Task: estimate the DFT (PBEsol) result for RuCoNiSi6 in Imm2, No. 44 (3 GPa).
Answer: average volume per atom 13.2 Å³ per atom

Q: What does r2SCAN meta-GGA give for Zr12In2BiAs in Fm-3, No. 202?
A: The average volume per atom is 22.2 Å³ per atom.

Experimentally, SrIn2O4 (Pnma) has a volume of 13.10 Å³/atom (diffraction).
Task: estimate the r2SCAN+D3(BJ) result for SrIn2O4 in C2/m.
Answer: average volume per atom 13.7 Å³ per atom

Q: What does PET-OMat-S (machine-learned potential) give for Ru9Ni in P-6m2 (-2.4% biaxial strain in the (0001) plane)?
A: The average volume per atom is 13.1 Å³ per atom.

Q: What does rVV10 give for C7H8P2O2 in P-1, No. 2?
A: The average volume per atom is 11.3 Å³ per atom.

Q: What does MACE-MPA-0+D3(BJ) (machine-learned potential) give for HfTiNi2Si2 in R3m, No. 160 (-0.5% (0001) biaxial strain)?
A: The average volume per atom is 14.7 Å³ per atom.

Q: What does r2SCAN+rVV10 give for Mo3IrPtAl3 in R3, No. 146?
A: The average volume per atom is 14.9 Å³ per atom.

Q: What does HSE06 hybrid DFT give for Y3Cu4Ge4 in Immm (-1.5% uniaxial strain along [001])?
A: The average volume per atom is 17.5 Å³ per atom.

As measured, S (Fddd) at ambient pressure has a volume of 25.32 Å³/atom (diffraction).
Task: estimate the rev-vdW-DF2 result for S in P4_2/mnm, No. 136 (4 GPa).
Answer: average volume per atom 19.7 Å³ per atom

Task: estimate the AM05 result for ReMn2Ga in Fm-3m, No. 225.
Answer: average volume per atom 12.0 Å³ per atom

Experimentally, C6H11Cl3O2 (P21/c) has a volume of 10.45 Å³/atom (223 K, diffraction).
Q: What does r2SCAN+D3(BJ) give for C6H11Cl3O2 in P2_1/c, No. 14?
A: The average volume per atom is 10.0 Å³ per atom.

Q: What does DFT (PBEsol) give for BaCa2Sn4 in Immm?
A: The average volume per atom is 31.6 Å³ per atom.

Q: What does PET-OMat-S (machine-learned potential) give for Hf3TiPt6 in Amm2, No. 38 (+0.5% (001) biaxial strain)?
A: The average volume per atom is 17.5 Å³ per atom.

Task: estimate the DFT (PBEsol) result for Mn2NiAu3 in Cmmm, No. 65.
Answer: average volume per atom 14.8 Å³ per atom

Q: What does DFT (PBEsol) give for Ti2TaNbCo12 in P4/mmm, No. 123 (uniaxial strain ∥ [100]: +0.8%)?
A: The average volume per atom is 11.3 Å³ per atom.

Q: What does PET-OMat-S+D3(BJ) (machine-learned potential) give for MgAgAlSe3 in Cm, No. 8?
A: The average volume per atom is 24.8 Å³ per atom.

Task: estimate the r2SCAN+rVV10 result for SrMgSCl2 in P2/m, No. 10.
Answer: average volume per atom 24.5 Å³ per atom

Q: What does DFT (PBEsol) give for CaSc2Zn6 in P6/mmm?
A: The average volume per atom is 17.7 Å³ per atom.

Q: What does r2SCAN+SOC give for Ru5Pt4 in I4/mmm, No. 139 (uniaxial strain ∥ [110]: +3%)?
A: The average volume per atom is 14.4 Å³ per atom.

Q: What does DFT-LDA give for SbP3 in R3, No. 146?
A: The average volume per atom is 21.0 Å³ per atom.

Q: What does r2SCAN meta-GGA give for Ga6AlP6As in R3m, No. 160 (1 GPa)?
A: The average volume per atom is 20.4 Å³ per atom.

Q: What does r2SCAN+D3(BJ) give for WHfS2Te2 in P-3m1?
A: The average volume per atom is 22.2 Å³ per atom.

Q: What does DFT (PBEsol) give for Ca2CuWO6 in C2/m, No. 12?
A: The average volume per atom is 11.8 Å³ per atom.

Task: estimate the PET-OMAD-S (machine-learned potential) result for PtCu5Al in R3m, No. 160.
Answer: average volume per atom 12.5 Å³ per atom